With r2SCAN, we obtain for LiMgPdIn in F4̄3m, #216 a volume of 17.1 Å³/atom. Calculations on Cs₃RhClF₅ in P2₁/m, #11 with r2SCAN+rVV10 yield a volume of 22.6 Å³/atom. Calculations on Hg₉(BO₃)₂ in R3̄, #148 with PBEsol yield a volume of 20.8 Å³/atom. With r2SCAN, we obtain for AuInS₂ in R3̄m, #166 a volume of 23.9 Å³/atom. With HSE06, we obtain for Ac₂MgO₄ in I4/mmm, #139 a volume of 14.5 Å³/atom. Calculations on MgOsGa₂ in P4₂/mnm, #136 with PBE yield a volume of 18.6 Å³/atom. With r2SCAN, we obtain for SrBi₆Te in P4/mmm, #123 a volume of 35.5 Å³/atom. With r2SCAN+rVV10, we obtain for Ga₂Sb₂Te₅ in P3m1, #156 a volume of 32.0 Å³/atom. Calculations on Bi₄Re₂O₁₃ in P1̄, #2 with r2SCAN+rVV10 yield a volume of 15.3 Å³/atom. Calculations on DyCo₃B₂ in P6/mmm, #191 with r2SCAN yield a volume of 10.7 Å³/atom. Measurements on it find a volume of 11.13 Å³/atom (diffraction). Calculations on YSbTe₂ in P4/mmm, #123 with r2SCAN+D4 yield a volume of 30.8 Å³/atom. With r2SCAN+rVV10, we obtain for Y₃CI₄ in C2/m, #12 a volume of 30.5 Å³/atom. With r2SCAN+rVV10, we obtain for NaAgMgTe₂ in Pmc2₁, #26 a volume of 28.6 Å³/atom. With r2SCAN, we obtain for Ti₆OsGe in Pm3̄, #200 a volume of 15.9 Å³/atom. With r2SCAN, we obtain for La₂TlH₂ in I4/mmm, #139 a volume of 21.5 Å³/atom. Calculations on PbHg₂S₂Br₂ in I2₁2₁2₁, #24 with r2SCAN+rVV10 yield a volume of 29.8 Å³/atom. With r2SCAN, we obtain for ScZr₂NbC₄ in I4/mmm, #139 a volume of 12.4 Å³/atom. Calculations on Al(N₃)Cl₂ in C2/m, #12 with r2SCAN+rVV10 yield a volume of 16.5 Å³/atom. With r2SCAN, we obtain for MnBe3 in P63/mmc a volume of 9.0 Å³/atom. With r2SCAN, we obtain for half-Heusler LiMgSb in F4̄3m, #216 a volume of 24.1 Å³/atom. Calculations on ZrB in Cmcm with r2SCAN yield a volume of 13.5 Å³/atom. Calculations on LiGaGe6Te2 in P3m1 with r2SCAN yield a volume of 25.3 Å³/atom. With r2SCAN, we obtain for YbPd₃B in Pm3̄m, #221 a volume of 15.6 Å³/atom. Experimentally, it has a volume of 13.66 Å³/atom (diffraction). With r2SCAN+rVV10, we obtain for RbSnCl₃ in Cmcm, #63 a volume of 30.0 Å³/atom. Calculations on Au₂Ga₂Te in I4/mmm, #139 with PBEsol yield a volume of 19.9 Å³/atom. With r2SCAN, we obtain for NaTaO₃ in R3c, #161 a volume of 11.8 Å³/atom. Measurements on NaTaO3 (Pnma) find a volume of 12.54 Å³/atom (diffraction). With r2SCAN, we obtain for MgPd₂In₂ in P3̄m1, #164 a volume of 19.3 Å³/atom. Calculations on Y₂ZrO₅ in P2₁/c, #14 with r2SCAN yield a volume of 13.4 Å³/atom. With r2SCAN, we obtain for InTe in R3̄m, #166 a volume of 37.6 Å³/atom. In the lab, InTe (Fm-3m) shows a volume of 29.22 Å³/atom (diffraction). With PBEsol, we obtain for MgZrSi in Pnma a volume of 18.0 Å³/atom. With r2SCAN, we obtain for CsNb(PO₄)₂ in C2/c, #15 a volume of 16.9 Å³/atom. In the lab, CsNb(PO4)2 (C2/m) shows a volume of 16.70 Å³/atom (diffraction). Calculations on TaI2Br2 in Immm with optB86b-vdW yield a volume of 32.4 Å³/atom.